{"formula": "orthorhombic Ti2SiGe", "sg": "Pmmm, orthorhombic", "case": "under an applied pressure of 5 GPa", "xc": "PBEsol", "lattice constant a [Å]": 3.596, "b lattice parameter [Å]": 3.745, "c-axis length [Å]": 4.255, "density ρ [g/cm^3]": 5.693, "average nearest-neighbor distance [Å]": 2.596, "shortest Ti–neighbor distance in the first coordination shell [Å]": 2.596}
{"formula": "orthorhombic ScTaCdAs (scandium tantalum cadmium arsenide)", "sg": "Pmmn, orthorhombic", "xc": "PET-OMAD-S (machine-learned potential)", "wavenumber of the lowest-lying optical phonon at the Brillouin zone centre (negative if imaginary) [1/cm]": -62.71}
{"formula": "hexagonal Na3Cl2Br", "sg": "P-6m2, hexagonal", "case": "(0001) biaxial strain, ε = +1.5%", "xc": "PW91", "strain energy [meV per atom]": 1.766, "mean in-plane stress σ∥ (positive = tensile) [GPa]": 0.744}
{"formula": "rhombohedral Ti2NbTa2C5 (titanium niobium tantalum carbide)", "sg": "R3m, rhombohedral", "xc": "PET-MAD-S 1.6 (machine-learned potential)", "V/N [Å³/atom]": 10.8}
{"formula": "rhombohedral MoSTe", "sg": "R3m, rhombohedral", "case": "+2% axial strain in the [1-100] direction", "xc": "r2SCAN+D3(BJ)", "lattice constant a [Å]": 3.397, "c-axis length [Å]": 19.43, "density ρ [g/cm^3]": 6.640, "average nearest-neighbor distance [Å]": 2.519, "shortest Te–neighbor distance in the first coordination shell [Å]": 2.706, "first-shell Te bond distance (max.) [Å]": 2.722}
{"formula": "orthorhombic HgB2CSn", "sg": "Pmn21, orthorhombic", "case": "with the lattice vectors of HgB2CGe", "xc": "PBEsol", "average nearest-neighbor distance [Å]": 1.950, "⟨d⟩ from the Sn site to its 4 NNs [Å]": 2.394}
{"formula": "tetragonal LiSb2NbO6", "sg": "P4mm, tetragonal", "xc": "PBE+D3(BJ)", "wavenumber of the lowest-lying optical phonon at the Brillouin zone centre (negative if imaginary) [1/cm]": -117.6}
{"formula": "Mn5Co3N2", "sg": "Pmm2", "xc": "PET-OMat-S (machine-learned potential)", "bulk elastic modulus [GPa]": 140}
{"formula": "Y2Sc2InN5", "sg": "I4mm", "case": "+2% biaxial strain in the (001) plane", "xc": "HSE06", "theoretical lowest direct band-gap energy E_dir [eV]": 1.340}
{"formula": "AlB2-type MgB2", "sg": "P6/mmm", "xc": "PBEsol", "Debye temperature ΘD from the average sound velocity [K]": 1075, "experiment": "Debye temperature 1050 K (fitted between 20 and 50 K, from the heat capacity's T³ term, on a powder)"}
{"formula": "hexagonal intermetallic Sc3Mn3Sn2", "sg": "P-6m2, hexagonal", "xc": "PBE", "magnetic moment per atom [μ_B/atom]": 1.02}
{"formula": "AgCu3Ni2Sn2", "sg": "Pmm2", "case": "+0.75% uniaxial strain along [100]", "xc": "vdW-DF-C09", "theoretical band-gap energy [eV]": 0.00}